Simulation summary

Formula	Space group	System	expt.	Functional	Remark	Result
TiHfPTe2	-	sheet	-	DFT-PBEsol	-	density of states within about 0.2 eV of the Fermi energy 0.444 states/eV per atom
Al-Cu compound AlCu	P6̄m2	uniaxial [11̄00] strain of +2%, laterally clamped	-	DFT-PBE	-	mean distance to the closest neighbouring atom 2.602 angstrom; min. Al–1NN distance 2.602 angstrom; longest Al–neighbour distance in the first coordination sphere 2.839 angstrom
MgZnSSe	Pmm2	under uniaxial strain of +1% in the [001] direction	-	PET-OMat-S (machine-learned potential)	-	atomic volume 23 A^3/atom
InB3N3P	Pmm2	-	-	HSE06@PBE	doubtful: the step to a band edge, which was taken from another method's bands, may not hold here	calculated smallest direct gap 1.531 eV
GaAlN₂ (gallium aluminum nitride)	P3m1	+2% biaxial strain parallel to (0001)	-	DFT-PBE	without LO-TO splitting	top zone-centre optical mode 736 cm-1
NaYO2	R-3m	-	-	DFT-r2SCAN	-	calculated smallest direct gap 4.989 eV
In2Ga3N5	C2	-	-	PET-MAD-S 1.6+D3(BJ) (machine-learned potential)	-	incompressibility 170 GPa
CdMg2Bi2	P-3m1	-	-	DFT-PBEsol	without LO-TO splitting	top zone-centre optical mode 202 cm-1
CaPbTi₂O₆ (calcium lead titanium oxide)	Pmm2	uniaxial [010] strain of -2.25%, laterally clamped	-	DFT-PBEsol	-	mean distance to the closest neighbouring atom 1.953 angstrom; min. O–1NN distance 1.759 angstrom; longest O–neighbour distance in the first coordination sphere 1.961 angstrom
SnSi₆C₇	R3m	+2% biaxial strain parallel to (0001)	-	DFT-r2SCAN	-	atomic volume 12 A^3/atom
CdZnTe₂ (cadmium zinc telluride)	R3m	-1.5% biaxial strain parallel to (0001)	-	HSE06@PBE	-	calculated band gap 1.6 eV
Sb₂STe₂	R3m	external pressure of 6 GPa	-	PBE+D3(BJ)	-	atomic volume 26 A^3/atom
Sn5STe4	I4/mmm	+1% biaxial strain in the (001) plane	-	DFT-PBE	doubtful	longest Te–neighbour distance in the first coordination sphere 3.332 angstrom
Cs2AgGaCl6	P-3m1	+2.4% uniaxial strain along [0001], other dimensions held	-	HSE06@PBE	-	calculated smallest direct gap 3.949 eV
PbSnO₂ (lead tin oxide)	-	sheet	-	PET-MAD-S 1.6 (machine-learned potential)	without LO-TO splitting	top zone-centre optical mode 500 cm-1
hexagonal FeSe	P63/mmc	+1.5% biaxial strain in the (0001) plane	-	DFT-PBEsol	-	total magnetic moment per atom 1.2 μB/atom
SiSn	P6₃/mmc	-	-	MACE-MPA-0 (machine-learned potential)	-	relative total energy (R3m phase taken as zero) 248.3 meV per atom
mercurous bromide	I4/mmm	under uniaxial strain of -1.6% in the [100] direction	unstrained HgBr (I4/mmm): volume = 30.00 Å³/atom (diffraction)	r2SCAN+D3(BJ)	-	atomic volume 30 A^3/atom
Ga-Al compound Ga₃Al	I4/mmm	external pressure of 16 GPa	-	r2SCAN+rVV10	-	density of states within about 0.2 eV of the Fermi energy 0.365 states/eV per atom
GeSi₅N₈	I4̄	-	-	PET-OMat-S (machine-learned potential)	-	ΔHf -0.9 eV atom⁻¹
CsCl-type NiGa	-	-	-	RPBE	-	density of states within about 0.2 eV of the Fermi energy 0.426 states/eV per atom; average Fermi velocity 7.012 10⁵ m/s
Fe6GeSi	P4/mmm	-	-	DFT-PBE	-	calculated band gap 0.0 eV
AgRu3	Pm-3m	on the lattice of Ru3Rh	-	PBE+D3(BJ)	-	lowest zone-centre optic mode frequency (negative when imaginary) 136.7 cm-1
SnPbSi₂O₈	Pmmm	-	-	MACE-MPA-0 (machine-learned potential)	-	Voigt–Reuss–Hill shear modulus 86.91 GPa; VRH-averaged elastic modulus E 225.4 GPa